DFT results

When Sr2TiRuO6 (space group I4/m) (+1.5% uniaxial strain along [001]) is calculated with PBEsol, the a-axis length is 5.480 Å, the c-axis lattice parameter is 7.938 Å, the calculated density is 5.853 g/cm3, the average nearest-neighbor distance ⟨dNN⟩ is 2.087 Å, the min. O–1NN distance is 1.937 Å and the maximum first-shell bond length around oxygen is 1.988 Å.
We ran HSE06 on a sheet of BiSbSe3 (+1% biaxial strain in its plane) and found that its computed minimum vertical band gap is 1.457 eV.
When KAlO2 (space group Fd-3m) is calculated with PBE, the calculated density is 2.481 g/cm3, the average nearest-neighbor distance ⟨dNN⟩ is 2.146 Å, the a-axis length is 8.068 Å and the average of the 20 shortest interatomic distances from the K site is 3.404 Å. Experimentally, it has a = 7.8 Å (cubic, C9 type).
We ran LDA on a 2D sheet of MoTe2 (uniaxial strain εyy = -0.75%, y in-plane and ⊥ shortest lattice vector) and found that its computed band gap Eg is 0.00 eV.
We ran r²SCAN on B2 CoAl (space group Pm-3m) and found that its average volume per atom is 11.2 Å^3/atom.
We ran r²SCAN on Ba2BiTaO6 (space group P4/mmm) (at 2.5 gigapascals) and found that its average volume per atom is 15.6 Å^3/atom.
When K4HgP2 (space group R-3m) is calculated with PBEsol (remark: doubtful), the static relative permittivity is 8.5.
We ran PET-OMat-S (machine-learned potential) on ilmenite MgSnO3 (at 5 gigapascals) and found that its average volume per atom is 11.3 Å^3/atom.
We ran HSE06@PBE on hexagonal GeO2 (-1.5% [1-100] uniaxial strain) and found that its computed band gap Eg is 5.28 eV. Experimentally, unstrained GeO2 (hexagonal, quartz type, P3121) has a band gap of 6.6 eV.
We ran GLLB-SC on BaSrTi2O6 (space group P4/mmm) (-3% [001] uniaxial strain) and found that its computed band gap Eg is 3.83 eV. When Ba0.5Sr0.5TiO3 (alloy, Pm-3m) is measured, the optical gap is 3.2 eV (film, spin-coated at 8000 rpm on Si(100), annealed 850 C, reflectance Tauc plot).
We ran HSE06@PBE on InGaAl2O6 (space group R3) (+1.6% equibiaxial strain in (0001), other strain components zero) and found that its computed minimum vertical band gap is 4.241 eV.
When GaIn6P7 (space group R3m) (-2.4% equibiaxial strain in (0001), other strain components zero) is calculated with PET-OMat-S (machine-learned potential), the strain energy is 14.21 meV atom⁻¹ and the mean in-plane stress (negative in compression) is -3.915 GPa.
We ran WC on ScNiAs (space group F-43m) and found that its harmonic average of the effective mass of holes over crystal directions is 0.298 m_e.
When Ta2O5 (space group Pmm2) (+1.2% biaxial strain in the (001) plane) is calculated with PBEsol, the a-axis length is 3.880 Å, the lattice parameter b is 7.398 Å, the c-axis lattice parameter is 6.144 Å, the calculated density is 8.321 g/cm3, the average nearest-neighbor distance ⟨dNN⟩ is 1.947 Å and the min. O–1NN distance is 1.926 Å. As measured, unstrained Ta2O5 (α, tetragonal) has a density of 8.53 g/cm³ (X-ray).
We ran SevenNet-l3i5 (machine-learned potential) on β-Sn3N4 (remark: without LO-TO splitting) and found that its highest Γ-point phonon frequency is 709 1/cm.
We ran optB88-vdW on ordered MoSe1.5Te0.5 (space group P3m1) and found that its average volume per atom is 22.9 Å^3/atom.
We ran PBEsol on ordered Sn0.3Si0.7 (space group R3m) and found that its average volume per atom is 24.0 Å^3/atom.
We ran PBE on ordered Sn0.5Ge0.5O2 (space group I-4m2) and found that its average volume per atom is 12.5 Å^3/atom.
When HfCo6Si2Ge4 (space group P-6m2) is calculated with optB88-vdW, the formation energy is -0.34 eV atom⁻¹.
When Ti3Co2NiSi3 (space group Amm2) (under uniaxial strain of +3% in the [100] direction, other dimensions fixed) is calculated with PBEsol (remark: doubtful), the strain energy is 9.876 meV atom⁻¹.
When ordered Mg0.5Hg0.5O (space group P3m1) is calculated with PBEsol, the lowest zone-center optical phonon frequency (negative if imaginary) is 31.94 1/cm.
When simple cubic Sb is calculated with PBE, the a-axis length is 3.116 Å, the calculated density is 6.686 g/cm3 and the average nearest-neighbor distance ⟨dNN⟩ is 3.116 Å. In the lab, it shows a = 3.16 Å (diffraction). In the lab, Sb (R-3m) shows a density of 6.7 g/cm³ (cast).
When ScAu2FeO4 (space group C2/m) (+1% equibiaxial strain in (001), other strain components zero) is calculated with r²SCAN, the largest atomic spin magnetic moment is 4.060 μB, the strain energy is 2.062 meV atom⁻¹ and the mean in-plane stress (negative in compression) is 2.864 GPa.
When ZnPtAgGa (space group F-43m) is calculated with MACE-MPA-0 (machine-learned potential), the formation energy is -0.16 eV atom⁻¹.